Calculated properties

Li2CO3 (space group P21/m) | SevenNet-0 (machine-learned potential) | cell volume per atom: 11 Å3/atom; vs measured: Li2CO3 (C2/c): volume 9.73 Å³/atom (diffraction)
ordered Mg₀.₆₂₅Zn₀.₃₇₅ (space group No. 38) | PBEsol | cell volume per atom: 18 Å3/atom
Ti₂CO₂ (space group No. 119) | PBEsol | cell volume per atom: 13 Å3/atom
HfSi2N4 (space group P21/m) | PBEsol | cell volume per atom: 12 Å3/atom
vacancy-ordered double perovskite Cs2TeCl6 (space group Fm-3m) | PET-MAD-S 1.6 (machine-learned potential) | cell volume per atom: 33 Å3/atom; vs measured: volume 31.65 Å³/atom (diffraction)
lanthanum yttrium aluminum oxide (La₃YAl₄O₁₂) (space group No. 229) | PBE | cell volume per atom: 11 Å3/atom
Sb₄Se₃SI₄ (space group No. 6) | PBE+D3(BJ) | cell volume per atom: 30 Å3/atom
AlIn2GaTe4 (space group I222) | PBEsol | cell volume per atom: 28 Å3/atom